Computed values

Crystal, Symmetry, Case, Theory, Remark, Result, experimental value
beta-MoB, Cmcm, at 5 GPa, DFT-r2SCAN, -, average volume per atom 10.2 Å³/atom, MoB (I41/amd) at ambient pressure: volume = 10.23 Å³/atom (diffraction)
Hf3ZrCN3, Pm, +0.8% uniaxial strain along [100], DFT-PBEsol, -, "D(E) averaged from about 0.2 eV below to about 0.2 eV above E_F 0.266 states/eV per atom; strain-induced change in total energy 1.159 meV/atom; σ (uniaxial, tension positive) 4.135 GPa", -
corundum-type Ga₂O₃, -, at 15 GPa, HSE06@PBE, -, computed electronic band gap 5.13 eV, "Ga2O3 (α, corundum, R-3c) at ambient pressure: band gap = 5.1 eV"
TiVC2, R-3m, -1% biaxial strain in the (11-20) plane, vdW-DF, -, D(E) averaged from about 0.2 eV below to about 0.2 eV above E_F 0.415 states/eV per atom; average v_F 4.076 10⁵ m/s, -
CuBiSCl₂, Cmcm, -, DFT (LDA), -, computed min. direct gap 0.570 eV, "band gap = 1.44 eV (polycrystal, optical transmission)"
2H-SiC, -, started as wurtzite, DFT-r2SCAN, doubtful: it includes the strain energy of another functional's geometry, enthalpy of formation -0.36 eV/atom, "SiC (3C, F-43m): formation enthalpy = -62.7 kJ/mol (298 K)"
HfZr₃O₈, Pmmm, at 9 GPa, DFT-PBE, -, average volume per atom 10.7 Å³/atom, -
Ti₃MoCN, Imm2, -3% uniaxial strain along [010], DFT-PBEsol, -, average volume per atom 12.3 Å³/atom, -
SrPbZrTiO₆, P4mm, "+3% uniaxial strain along [001], other dimensions held", DFT-HSE06, -, computed electronic band gap 3.25 eV, -
RbLuAsI, R3m, -, PBE0@PBE, -, computed electronic band gap 3.41 eV, -
GdGaBi₂, I4̄2d, -, PBE+U, -, average volume per atom 28.6 Å³/atom, -
Hf₂ZrCN₂, P3̄m1, -, PET-OMat-S (machine-learned potential), without LO-TO splitting, ω_max(Γ) 601 cm-1, -
Cs₃CoBr₅, I4/mcm, -, DFT-HSE06, -, magnetic moment per atom 0.33 Bohr magnetons per atom, -
YLuSi₂O₇, C2, +1% uniaxial strain along [001], DFT-PBEsol, -, electron effective mass 0.48 mₑ, -
InGaMgO₄, R3m, -, DFT-PBEsol, -, average volume per atom 11.7 Å³/atom, -
Au₂PdAg, F4̄3m, -, DFT-r2SCAN, -, D(E) averaged from about 0.2 eV below to about 0.2 eV above E_F 0.270 states/eV per atom; average v_F 9.803 10⁵ m/s, -